DFT results

## tetragonal Ag2 Ge2 U1 [I4/mmm]
LDA results
remark: doubtful: it includes the strain energy of another functional's geometry
heat of formation: 0.04 eV/atom

## monoclinic C6H9N3S2 [P21]
r²SCAN+D3(BJ) results
mean atomic volume: 11.3 Å³/atom

## cubic Cu1 In1 Mn2 [F-43m]
r²SCAN results
N(E) within ~0.2 eV of EF: 0.463 states/eV per atom
average Fermi velocity: 4.753 10⁵ m/s
near-EF spin polarization: -6.60 %
maximum site-projected spin moment: 3.842 Bohr magnetons

## tetragonal Cr1 V5 W2 [I4/mmm]
GGA-PBEsol results
N(E) within ~0.2 eV of EF: 1.101 states/eV per atom

## Pd3Al [I4/mmm]
r²SCAN+rVV10 results
remark: doubtful: it includes the strain energy of another functional's geometry
heat of formation: -0.61 eV/atom

## PtIrNi2Al4 [Amm2]
MACE-MPA-0 (machine-learned potential) results
mean atomic volume: 13.2 Å³/atom

## monoclinic Cs1 I1 O2 [C2/c]
HSEsol results
calculated E_gap: 2.82 eV

## orthorhombic ordered MnS0.5Te0.5 [Pmc21]
MACE-MPA-0 (machine-learned potential) results
remark: without LO-TO splitting
ω_max(Γ): 261 1/cm

## trigonal Co6 Rh1 Ru3 [P3m1], under uniaxial strain of +4.5% in the [1-100] direction
HSE06 results
N(E) within ~0.2 eV of EF: 0.462 states/eV per atom
near-EF spin polarization: -16.80 %
maximum site-projected spin moment: 2.228 Bohr magnetons

## tetragonal Cr3 Ti2 W1 [P4/mmm]
vdW-DF-cx results
remark: doubtful: it includes the strain energy of another functional's geometry
heat of formation: 0.06 eV/atom

## trigonal Hf1 S4 Ta2 Te2 [P3m1]
GAM results
N(E) within ~0.2 eV of EF: 0.818 states/eV per atom

## β-silver gallium oxide, (100) in-plane biaxial strain of +1%, no out-of-plane cell relaxation
HSE06 results
calculated minimum direct energy gap: 1.921 eV
median optical transition energy: 8.766 eV
lab value: unstrained AgGaO2 (β, Pna21): band gap = 2.1 eV

## SrAg2SnS3Se [P1], -0.75% uniaxial strain along [010]
optPBE-vdW results
remark: doubtful: the gap is so narrow that the bands may be crossed or inverted
calculated minimum direct energy gap: 0.726 eV

## MgCdBe2Te4 [P3m1]
N12 results
heat of formation: -0.29 eV/atom

## tetragonal Be1 Se5 Zn4 [I-4]
r²SCAN results
heat of formation: -0.86 eV/atom

## Ta2Co2SiGe [Pm]
GGA-PBEsol results
mean atomic volume: 13.9 Å³/atom

## AlB4P5 [R3m]
MS-B86bl results
N(E) within ~0.2 eV of EF: 0.059 states/eV per atom

## L12 LaPd3 [Pm-3m]
rVV10 results
N(E) within ~0.4 eV of EF: 0.310 states/eV per atom

## Sn4Pb2STe5 [P3m1], +3% uniaxial strain along [11-20]
HSE06 results
remark: doubtful: the cells may differ in a second way, such as a distortion that only some of them made, so their differences needn't come from the stated change
calculated E_gap: 0.47 eV

## cubic Pu1 Ru1 [Pm-3m], ε = +2.4% along [110], all other strain components zero
GGA-PBEsol results
remark: doubtful
minimum optical phonon frequency ω_min at the Γ point (imaginary modes negative): 115.4 1/cm

## monoclinic O7 Pb1 Ti3 [P21/m], under uniaxial strain of -1.5% in the [010] direction
HSE06 results
calculated E_gap: 3.24 eV

## trigonal Al1 As2 In2 Sb1 [P-3m1]
revTPSS results
N(E) within ~0.2 eV of EF: 0.443 states/eV per atom

## SiTe [Cmc21], +1.5% uniaxial strain along [001], other dimensions held
GLLB-SC results
electron effective mass m*: 0.25 m₀

## trigonal Cd2 Mg2 S1 Se3 [P3m1]
GGA-PBEsol results
electron effective mass m*: 0.14 m₀

## HfFe2In [P4/mmm]
r²SCAN results
remark: doubtful
minimum optical phonon frequency ω_min at the Γ point (imaginary modes negative): 97.46 1/cm

## InGa5Te3Se3 [Cm], +0.5% biaxial strain in the (001) plane
rev-vdW-DF2 results
calculated E_gap: 0.71 eV

## rhombohedral Mg1 Pb2 S5 Sn2 [R3m]
r²SCAN results
mean atomic volume: 24.0 Å³/atom

## orthorhombic Pd1 Ta3 [Cmmm], at a pressure of 4 GPa
MN12-L results
N(E) within ~0.2 eV of EF: 0.901 states/eV per atom
average Fermi velocity: 4.211 10⁵ m/s

## V3Se2Te4 [P-6m2]
LDA results
remark: doubtful: it includes the strain energy of another functional's geometry
heat of formation: -0.37 eV/atom

## orthorhombic KHS (potassium hydrosulfide) [Pmm2]
DSH results
calculated E_gap: 5.41 eV

## hcp argon [P63/mmc]
PET-MAD-S 1.6+D3(BJ) (machine-learned potential) results
incompressibility: 3 GPa
lab value: Ar (Fm-3m): bulk modulus = 2.65 GPa (low-temperature)

## monoclinic Ag1 Co1 Ni1 Sb4 [C2/m], under biaxial strain of -1% in the (010) plane
r²SCAN results
a-axis lattice constant: 18.52 Å
b: 4.282 Å
c: 7.273 Å
crystallographic density Dx: 8.273 g/cm^3
average nearest-neighbor distance: 2.636 Å
d_min(Co–first shell): 2.574 Å